{"compound": "Al8C2S7O", "space_group": "Cm", "system": "(010) plane strained biaxially by -0.75%", "method": "HSE06", "mean atomic volume [Å³/atom]": 18.4}
{"compound": "CoSb2O6", "space_group": "P-31m", "method": "N12", "remark": "doubtful", "conduction-band effective mass [m_0]": 6.87}
{"compound": "Mg2SnSiN4", "space_group": "I-4", "system": "uniaxial strain ε = -2% along [001]", "method": "PBEsol", "theoretical direct gap E_g,dir [eV]": 2.463}
{"compound": "MnFe6Ge6", "space_group": "P6/mmm", "system": "-1% uniaxial strain along [11-20]", "method": "r2SCAN", "mean atomic volume [Å³/atom]": 13.5}
{"compound": "CrTi2ZrN4", "space_group": "R3m", "method": "MACE-MPA-0 (machine-learned potential)", "elastic constant C44 [GPa]": 142.7, "Hill-averaged Poisson ratio": 0.283, "isotropic aggregate V_P [km s⁻¹]": 8.044, "transverse sound velocity v_t of the polycrystalline aggregate [km s⁻¹]": 4.425, "Debye temperature (elastic) [K]": 682.6}
{"compound": "CoPdNi4", "space_group": "C2/m", "method": "PBEsol", "magnetization M [μB per atom]": 0.77}
{"compound": "Ta2HfC", "space_group": "P63/mmc", "system": "at 15 GPa", "method": "PBEsol", "mean atomic volume [Å³/atom]": 14.6}
{"compound": "alpha-KrF2", "space_group": "I4/mmm", "method": "HSE06+D3", "lowest optical phonon frequency at Γ (imaginary shown as negative) [cm⁻¹]": 118.6}
{"compound": "MgPb2SeTe2", "space_group": "Immm", "method": "SevenNet-0 (machine-learned potential)", "incompressibility [GPa]": 41}
{"compound": "Mn3FeZn2Al2", "space_group": "Fmmm", "method": "r2SCAN", "mean atomic volume [Å³/atom]": 13.3}
{"compound": "Mg3S2Te", "space_group": "P-3m1", "method": "GW (G0W0 from HSE06)", "theoretical band gap E_g [eV]": 1.41}
{"compound": "ScPtCuTl", "space_group": "F-43m", "method": "PET-OMat-S (machine-learned potential)", "E_form [eV per atom]": -0.41}
{"compound": "C2H12Ga2N2", "space_group": "P2_1/c", "system": "external pressure of 2 GPa", "method": "r2SCAN+D3(BJ)", "remark": "doubtful", "conduction-band effective mass [m_0]": 1.44}
{"compound": "Fe4B3", "space_group": "C2/c", "system": "+4.5% shear, axes [001] and [010]", "method": "PBEsol", "theoretical band gap E_g [eV]": 0.00}
{"compound": "InAlPSb", "space_group": "P2_1/m", "method": "PBEsol", "cell parameter a [Å]": 3.667, "cell length b [Å]": 4.951, "lattice constant c [Å]": 9.764, "volumetric mass density [g cm⁻³]": 5.527, "avg. NN distance r_NN [Å]": 2.589, "β angle of the conventional unit cell [degrees]": 93.19}
{"compound": "BNH5Br", "space_group": "Cmc2_1", "method": "HSE06+D3", "volumetric mass density [g cm⁻³]": 2.070, "avg. NN distance r_NN [Å]": 1.220, "cell parameter a [Å]": 6.838, "cell length b [Å]": 6.181, "lattice constant c [Å]": 8.332, "Br-site bond distance averaged over the first neighbor shell [Å]": 2.071}
{"compound": "In6Te2S", "space_group": "C2/m", "method": "PET-OMat-S (machine-learned potential)", "mean atomic volume [Å³/atom]": 31.8}
{"compound": "In2Ga2NSb3", "space_group": "R-3m", "method": "r2SCAN", "remark": "doubtful", "DOS near E_F (about ±0.2 eV) [states/eV per atom]": 0.386}
{"compound": "Ba2CuO2Cl2", "space_group": "I4/mmm", "system": "on the lattice of Sr2CuO2Cl2", "method": "r2SCAN+rVV10", "DOS near E_F (about ±0.2 eV) [states/eV per atom]": 0.114}
{"compound": "LaB6", "space_group": "Pm-3m", "method": "HSE06", "DOS near E_F (about ±0.4 eV) [states/eV per atom]": 0.112}
{"compound": "SrPd5Ga2", "space_group": "Immm", "method": "HSE06", "DOS near E_F (about ±0.2 eV) [states/eV per atom]": 0.236}
{"compound": "rutile-type ZrO2", "method": "N12", "theoretical direct gap E_g,dir [eV]": 3.708, "experiment": "ZrO2 (monoclinic, P21/c): smallest direct gap 5.3 eV (electron energy loss spectroscopy)"}
{"compound": "NbCo4B2", "space_group": "Cmmm", "system": "non-spin-polarized", "method": "r2SCAN", "DOS near E_F (about ±0.2 eV) [states/eV per atom]": 1.163}
{"compound": "CoNiW2P4", "space_group": "P-3m1", "system": "+4.5% shear strain between [0001] and [1-100]", "method": "r2SCAN", "avg. NN distance r_NN [Å]": 2.281, "distance from cobalt to the closest atom in its first coordination shell [Å]": 2.225, "longest Co bond length in the first coordination shell [Å]": 2.294}